compound & space group & system & experiment & functional & remark & result \\
\hline
LaPtNiAl & R3m & - & - & PET-OMat-S (machine-learned potential) & without LO-TO splitting & highest-frequency Γ mode without LO–TO splitting 321 cm⁻¹ \\
TlAgS & Pnma & - & - & PET-OMAD-S (machine-learned potential) & - & bulk modulus B$_0$ 30 GPa \\
Th$_4$N$_4$BrF$_3$ & I4mm & - & - & r2SCAN & - & formation enthalpy -2.75 eV atom⁻¹ \\
Ga$_2$CaSiP$_4$ & I-42m & - & - & PBEsol & - & Θ$_D$ (elastic) 292.5 K \\
ScSbSe & P4/nmm & +3% uniaxial deformation along [001] & - & r2SCAN & - & ⟨ε$_⊥$⟩ -0.348 % \\
tetragonal PbBaO$_3$ & I4/mcm & - & - & SevenNet-l3i5+D3(BJ) (machine-learned potential) & - & highest Γ-point phonon frequency of the simulation cell 547.0 cm⁻¹ \\
SnPbSTe & P2$_1$/m & - & - & HSE06 & - & V/N 29.8 Å3/atom \\
YAgTeSe & Cmm2 & - & - & optB88-vdW & - & computed band gap 0.67 eV \\
NiNb$_5$ & Cmmm & +2% isotropic strain within the (001) plane & unstrained NiNb5 (Fd-3m): volume 16.44 Å³/atom (diffraction) & MACE-MPA-0 (machine-learned potential) & - & V/N 17.3 Å3/atom \\
TiMo7 & P4/mmm & - & - & r2SCAN & - & V/N 15.6 Å3/atom \\
Ga$_2$ScY & Amm2 & - & - & PBEsol & - & DOS within ~0.2 eV of E$_F$ 0.842 states/eV per atom; average Fermi velocity 2.877 10⁵ m/s; arithmetic mean of the Voigt and Reuss shear moduli 44.72 GPa; Young's modulus (Voigt–Reuss–Hill average) 112.4 GPa; Poisson's ratio (Voigt–Reuss–Hill average) 0.257; polycrystalline longitudinal elastic wave velocity v$_l$ 5.068 km s⁻¹ \\
AlPtMo$_3$Nb$_3$ & Pmm2 & - & - & PET-OMat-S (machine-learned potential) & - & V/N 16.6 Å3/atom \\